Crystal & Symmetry & System & Functional & Remark & Result & observed \\
\hline
Cd1 Pt1 V6 & #200 & - & DFT-HSE06 & - & theoretical band-gap energy 0.00 eV & - \\
Hf1 In1 Se1 & #129 & - & MACE-MPA-0 (machine-learned potential) & - & lowest zone-center optical phonon frequency (negative if imaginary) 47.75 1/cm & - \\
Cd2 O1 S1 & #156 & external pressure of 1 GPa & r2SCANh & - & theoretical Eg (direct) 0.515 eV & - \\
Cd1 S1 Te3 Zn3 & #8 & - & Stillinger-Weber (force field) & - & polycrystalline transverse sound velocity 2.189 km/s; elastic-constant Debye temperature TD 242.3 K & - \\
Cd3 Se7 Zn4 & #160 & (0001) plane strained biaxially by -1% & Stillinger-Weber (force field) & without LO-TO splitting & highest phonon wavenumber at q = 0 (without LO–TO splitting) 327 1/cm & - \\
As4 Ga4 Hg1 S1 & #160 & - & HLE17 & - & theoretical band-gap energy 0.48 eV & - \\
ordered In0.25Ga0.75N & #25 & - & DFT-r2SCAN & doubtful & mean clamped-ion dielectric constant 6.154; zero-frequency electronic refractive index (directional average) 2.481 & - \\
Ag1 Si3 Sr1 & #42 & - & HISS & - & density of states within about 0.4 eV of the Fermi energy 0.182 states/eV per atom & - \\
Mg1 O5 Sn2 & #63 & - & PET-OMAD-S (machine-learned potential) & - & cell volume per atom 13.1 Å^3/atom & - \\
Ag1 Cu1 Hf2 & #99 & - & DFT-PBEsol & - & lowest zone-center optical phonon frequency (negative if imaginary) 116.4 1/cm & - \\
TiCo5 & Cmmm & on the lattice of TiIr5 & LDA (VWN) & doubtful & magnetic moment per atom 1.09 μB per atom & - \\
Cs2 S1 & #225 & - & AM05 & - & theoretical Eg (direct) 2.701 eV & - \\
Cu1 Si1 Y1 & #129 & - & PET-OMat-S (machine-learned potential) & - & cell volume per atom 18.4 Å^3/atom & Cu1 Si1 Y1 (P63/mmc): volume = 18.49 Å³/atom (diffraction) \\
ordered PdSe0.75S1.25 & #156 & - & BEEF-vdW & - & bulk modulus 41 GPa & - \\
TiPb2O6 & P-31m & - & SevenNet-0 (machine-learned potential) & - & single-crystal elastic constant C44 92.35 GPa; ν_VRH 0.291; longitudinal sound velocity vl (polycrystalline) 5.084 km/s; polycrystalline transverse sound velocity 2.762 km/s; elastic-constant Debye temperature TD 393.8 K & - \\
Sr2BiCl & R-3m & - & AM05 & - & bulk modulus 25 GPa & - \\
Co2 La1 Lu1 Si2 & #74 & - & DFT-r2SCAN & - & cell length a 5.437 Å; lattice parameter b 5.451 Å; mass density 7.295 g/cm³; average nearest-neighbor distance ⟨dNN⟩ 2.497 Å; minimum first-shell coordination distance d_min of La 3.002 Å; longest La–X distance (X = first-shell neighbor) 3.956 Å & - \\
Mg3 O7 Zn4 & #160 & +3% biaxial (0001) strain at constant perpendicular cell length & DFT-PBEsol & - & strain energy Es 19.81 meV/atom; average in-plane normal stress (+ tensile, − compressive) 8.419 GPa & - \\
AlB2PAs2 & Imm2 & at 15 GPa & DFT-r2SCAN & - & theoretical band-gap energy 0.60 eV & - \\
Mg1 Se5 Sn4 & #166 & - & DFT-PBEsol & - & cell volume per atom 25.3 Å^3/atom & - \\
double perovskite Sr2AlTaO6 & #225 & - & MACE-MPA-0 (machine-learned potential) & - & cell volume per atom 12.1 Å^3/atom & - \\
Ba2 Cu1 Sn2 Zn1 & #187 & - & DFT-PBEsol & - & ν_VRH 0.280; longitudinal sound velocity vl (polycrystalline) 3.447 km/s; polycrystalline transverse sound velocity 1.904 km/s; elastic-constant Debye temperature TD 203.8 K & - \\
KRhF6 & R-3 & - & DFT-HSE06 & - & theoretical band-gap energy 1.95 eV & - \\
Cd2 Si2 Y1 & #139 & - & DFT-HSE06 & - & density of states within about 0.2 eV of the Fermi energy 0.231 states/eV per atom & - \\
Al1 B1 N2 & #115 & external pressure of 10 GPa & DFT-r2SCAN & - & cell volume per atom 7.8 Å^3/atom & - \\
Gd2Ni2GeSi & P-6m2 & - & DFT-r2SCAN & - & magnetic moment per atom 2.42 μB per atom & - \\
CdSnO3 & R-3c & - & DFT-HSE06 & - & theoretical band-gap energy 2.52 eV & CdSnO3 (Pnma): band gap = 3.0 eV (powder) \\
GaAl5PAs5 & P3m1 & - & HSEsol & - & theoretical Eg (direct) 2.143 eV & - \\
ordered Cd0.2Zn0.8Te & #156 & - & Stillinger-Weber (force field) & - & cell volume per atom 29.4 Å^3/atom & - \\
K3LaTb2S6 & C2/m & - & DFT-HSE06 & - & theoretical band-gap energy 3.23 eV & - \\
Ca1 In2 O4 & #227 & (001) plane strained biaxially by -2.4% & DFT-PBEsol & - & strain energy Es 5.847 meV/atom; average in-plane normal stress (+ tensile, − compressive) -2.797 GPa & - \\
Ba1 Pt1 & #194 & - & DFT-PBEsol & - & cell volume per atom 29.1 Å^3/atom & volume = 30.01 Å³/atom (293 K, diffraction) \\